Simulation summary

| formula | space group | case | functional | result | experiment |
|---|---|---|---|---|---|
| Al4CdSSb4 | Cm | P_Sb center (site 2 of 4), 1 of 12 replaced | HSE06 | lattice constant a 7.445 angstrom; b-axis lattice constant 4.298 angstrom; c 17.62 angstrom; ⟨d⟩ from the doped site to its 4 NNs 2.430 angstrom; relative change in volume per atom -2.473 % | - |
| delafossite CuLaO2 | R-3m | - | r2SCAN | lattice constant a 3.845 angstrom; c 16.95 angstrom | a = 3.83, c = 17.1 Å (diffraction) |
| Sn2GeSi2 | C2/m | P substituting for Ge, 1 in 6 | r2SCAN | lattice constant a 7.233 angstrom; b-axis lattice constant 4.174 angstrom; c 17.42 angstrom; ⟨d⟩ from the doped site to its 4 NNs 2.520 angstrom; relative change in volume per atom -0.699 % | - |
| Al3Hf3NiPt2 | P-62m | - | r2SCAN | lattice constant a 7.049 angstrom; c 3.504 angstrom; volumetric mass density 11.73 g/cm^3; mean nearest-neighbour distance 2.623 angstrom; smallest interatomic separation 2.455 angstrom | - |
| Mg2Pt9Zr | P4/mmm | Zn_Pt center (site 1 of 4), 1 of 18 replaced | r2SCAN | lattice constant a 3.983 angstrom; c 11.72 angstrom; ⟨d⟩ from the doped site to its 12 NNs 2.795 angstrom; relative change in volume per atom -0.108 % | - |
| EuHgS4Sn | Ama2 | Ag_Hg center, 1 of 4 replaced | PBEsol | lattice constant a 10.14 angstrom; b-axis lattice constant 10.13 angstrom; c 6.526 angstrom; ⟨d⟩ from the doped site to its 4 NNs 2.589 angstrom; relative change in volume per atom -0.858 % | - |
| BrF2KPb | C2/c | - | r2SCAN | lattice constant a 5.992 angstrom; b-axis lattice constant 13.06 angstrom; c 5.789 angstrom | - |
| CrN | I4/mmm | - | r2SCAN | lattice constant a 2.939 angstrom; c 4.133 angstrom | - |
| PdSnSe3 | - | P substituting for Se (next to 3 Pd) in a sheet, 1 in 12 | r2SCAN | lattice constant a 3.815 angstrom; b-axis lattice constant 6.586 angstrom; thickness t measured between outermost atomic centres 6.333 angstrom; ⟨d⟩ from the doped site to its 3 NNs 2.499 angstrom; ΔA_atom/A_atom -0.672 % | - |
| ordered In0.375Ga0.625Se0.5S0.5 | P3m1 | Br_Se center (site 2 of 4), 1 of 12 replaced | r2SCAN+D3(BJ) | lattice constant a 3.738 angstrom; c 32.93 angstrom; ⟨d⟩ from the doped site to its 3 NNs 2.897 angstrom; relative change in volume per atom 0.574 % | - |
| Ge3Ta2Zr3 | P6_3/mcm | - | r2SCAN | lattice constant a 7.923 angstrom; c 5.438 angstrom | - |
| 5H-AlCaSi | - | - | r2SCAN | lattice constant a 4.189 angstrom; c 21.94 angstrom | - |
| Mg2Zr3Pd3 | P63/mcm | - | r2SCAN | lattice constant a 7.972 angstrom; c 5.467 angstrom | - |
| AsLa2Se | P4/mmm | - | r2SCAN | lattice constant a 4.350 angstrom; c 6.142 angstrom | - |
| C8Si7Ti | Cm | B_C center (site 6 of 8), 1 of 16 replaced | r2SCAN | lattice constant a 21.08 angstrom; b-axis lattice constant 3.126 angstrom; c 5.430 angstrom; ⟨d⟩ from the doped site to its 4 NNs 1.969 angstrom; relative change in volume per atom 1.259 % | - |
| NiAgCu2In2 | P3m1 | Pd substituting for Ag, 1 in 6 | r2SCAN | lattice constant a 4.427 angstrom; c 5.393 angstrom; ⟨d⟩ from the doped site to its 14 NNs 2.868 angstrom; relative change in volume per atom -0.517 % | - |
| CdZn3Se4 | P-4m2 | - | r2SCAN | lattice constant a 4.073 angstrom; c 11.65 angstrom | - |
| BPt2Rh4Sc2 | I4/mmm | Cl_B center, 1 of 4 replaced | r2SCAN | lattice constant a 5.724 angstrom; c 8.086 angstrom; ⟨d⟩ from the doped site to its 6 NNs 2.192 angstrom; relative change in volume per atom 2.598 % | - |
| ordered ZrI2.5Cl0.5 | Amm2 | Te_I center (site 2 of 3), x_Te = 20% | r2SCAN+D3(BJ) | lattice constant a 6.625 angstrom; b-axis lattice constant 12.69 angstrom; c 7.065 angstrom; ⟨d⟩ from the doped site to its 2 NNs 2.782 angstrom; relative change in volume per atom -1.476 % | - |
| GaIrMnRu | R3m | - | PBEsol | lattice constant a 4.214 angstrom; c 10.32 angstrom | - |
| AgGaSe2 | P-4m2 | - | r2SCAN | lattice constant a 3.955 angstrom; c 6.347 angstrom; volumetric mass density 5.613 g/cm^3; mean nearest-neighbour distance 2.489 angstrom; mean separation ⟨d⟩ between selenium and its 4 closest neighbors 2.538 angstrom | AgGaSe2 (chalcopyrite, I-42d): density = 5.84 g/cm³ (X-ray) |
| In2SnTeO8 | Cmmm | - | HSE06 | lattice constant a 6.642 angstrom; b-axis lattice constant 6.967 angstrom; c 6.396 angstrom; volumetric mass density 6.777 g/cm^3; mean nearest-neighbour distance 1.966 angstrom; smallest interatomic separation 1.909 angstrom | - |
| ordered Cd0.4Hg0.4Zn0.2Te | I-4m2 | As_Te center (next to 4 Hg), x_As = 20% | r2SCAN | lattice constant a 4.444 angstrom; c 32.66 angstrom; ⟨d⟩ from the doped site to its 4 NNs 2.622 angstrom; relative change in volume per atom -4.970 % | - |
| Bi2GeSnTe5 | R3m | - | r2SCAN+rVV10 | lattice constant a 4.324 angstrom; c 54.96 angstrom | - |